{"formula": "wurtzite CdTe", "sg": "P63mc", "xc": "BLYP", "mean atomic volume [Å³/atom]": 38, "observed": "CdTe (F-43m): volume 34.01 Å³/atom (diffraction)"}
{"formula": "W5Nb3", "sg": "No. 155", "xc": "PET-OMat-S (machine-learned potential)", "lowest zone-centre optic mode frequency (negative when imaginary) [cm⁻¹]": 98.38}
{"formula": "purple plague (AuAl2)", "xc": "revTPSS", "mean atomic volume [Å³/atom]": 18, "observed": "volume 18.00 Å³/atom (diffraction)"}
{"formula": "rhombohedral KNbO3", "case": "-0.75% biaxial strain in the (0001) plane", "xc": "LAK", "remark": "doubtful", "orientationally averaged effective hole mass (harmonic average) [m0]": 1.672}
{"formula": "MgPb3Se4", "sg": "No. 221", "xc": "revPBE", "density of electronic states g(E) within roughly 0.4 eV on either side of the Fermi level [states/eV per atom]": 0.036}
{"formula": "rock-salt LaSe", "sg": "Fm-3m", "xc": "PET-OMAD-S (machine-learned potential)", "bulk modulus B0 [GPa]": 86, "observed": "bulk modulus 74 GPa (powder, synchrotron X-ray diffraction in a diamond anvil cell)"}
{"formula": "Zr3TiNi4Sn4", "sg": "P-43m", "xc": "DFT (PBEsol)", "mean atomic volume [Å³/atom]": 18}
{"formula": "AuIn2", "sg": "No. 225", "case": "at 1 GPa", "xc": "optB88-vdW", "density of electronic states g(E) within roughly 0.2 eV on either side of the Fermi level [states/eV per atom]": 0.342, "mean magnitude of the group velocity on the Fermi surface [10⁵ m/s]": 11.85}
{"formula": "marcasite-type FeSe2", "sg": "No. 58", "xc": "PBE0", "remark": "doubtful: the step to a band edge, which was taken from another method's bands, may not hold here", "calculated minimum direct band gap [eV]": 2.757}
{"formula": "AuGa2", "sg": "No. 225", "case": "+1.2% uniaxial strain along [001]", "xc": "CHGNet 0.3.0 (machine-learned potential)", "mean atomic volume [Å³/atom]": 20, "observed": "unstrained AuGa2 (Fm-3m): volume 18.57 Å³/atom (diffraction)"}
{"formula": "fcc Cu", "case": "-2.4% biaxial strain in the (001) plane", "xc": "DFT (r2SCAN)", "calculated E_gap [eV]": 0.0, "observed": "unstrained Cu (Fm-3m): band gap 0 eV (a metal, no gap)"}
{"formula": "zinc-blende BAs", "case": "at 6 GPa", "xc": "PET-OMat-S (machine-learned potential)", "mean atomic volume [Å³/atom]": 13, "observed": "BAs (F-43m) at ambient pressure: volume 13.63 Å³/atom (diffraction)"}